| Compound | Symmetry | System | Method | Remark | Result | lab value |
|---|---|---|---|---|---|---|
| In5GaSb6 | P3m1 | - | PET-OMAD-S (machine-learned potential) | - | shear modulus (Hill average) 19.29 GPa; Young's modulus (Hill average) 50.16 GPa; elastic constant C11 67.23 GPa; elastic constant C12 31.00 GPa; elastic constant C13 24.06 GPa; elastic constant C33 84.75 GPa | - |
| Nb4Ru4CN3 | P-1 | - | rev-vdW-DF2 | doubtful: it includes the strain energy of another functional's geometry | energy of formation -0.6 eV per atom | - |
| Ag2CO3 | P2_1/m | under uniaxial strain of +1.5% in the [100] direction | DD-r²SCANH | - | computed band gap 2.6 eV | unstrained Ag2CO3 (monoclinic, P21/m): band gap = 2.5 eV |
| Yb2CN2O2 | P-3m1 | - | HSE06+BSE | - | binding energy of the lowest direct exciton 0.810 eV; refractive index at 589 nm with excitons 2.058 | - |
| Ti2MnCdC | P4/mmm | - | HSE12s | doubtful: a missing or small moment may come from starting with too little spin, or none | density of states within about 0.4 eV of the Fermi level 0.497 states/eV per atom | - |
| ordered GaTe0.5Se0.5 | P3m1 | 33% unlike-species pairs, P3m1 ordering | vdW-DF-cx | doubtful: the gap is so narrow that the bands may be inverted | mean electron mass 0.11 electron masses | - |
| hcp Sn | P6_3/mmc | - | GGA-PBEsol | - | volume 26 Å³ per atom | Sn (I41/amd): volume = 27.05 Å³/atom (diffraction) |
| Al4Si3GeO14 | R-3m | - | GW (G₀W₀@PBE) | - | onset of strong absorption (10 per μm) 6.543 eV; reflectance at 589 nm 7.638 %; refractive index at 589 nm 1.764; extinction coefficient at 589 nm 0.000; refractive index at 193 nm 2.015; extinction coefficient at 193 nm 0.122 | - |
| Rh2AgGe | Pm-3m | - | HSE06 | doubtful: it includes the strain energy of another functional's geometry | energy of formation -0.3 eV per atom | - |
| Pb4Sn3S6Se | Cm | - | r²SCAN | - | hole mass (harmonic mean over directions) 0.175 m_e | - |
| PuH3 | P63/mmc | - | GGA-PBEsol | doubtful | largest spin moment on one atom 3.946 μB | - |
| PbSrNBr | R3m | - | LDA | - | volume 23 Å³ per atom | - |